{"compound": "W2RuAl5 intermetallic", "space_group": "No. 123", "method": "DFT-PBEsol", "remark": "without LO-TO splitting", "maximum zone-center phonon frequency (no LO-TO splitting) [cm-1]": 377}
{"compound": "cubic ZnSe", "system": "uniaxially strained by -1.6% along [001]", "method": "DFT-PBEsol", "remark": "without LO-TO splitting", "maximum zone-center phonon frequency (no LO-TO splitting) [cm-1]": 213, "expt.": "unstrained ZnSe (zinc blende, F-43m): highest zone-centre phonon 205 cm⁻¹ (powder, 300 K, Raman scattering)"}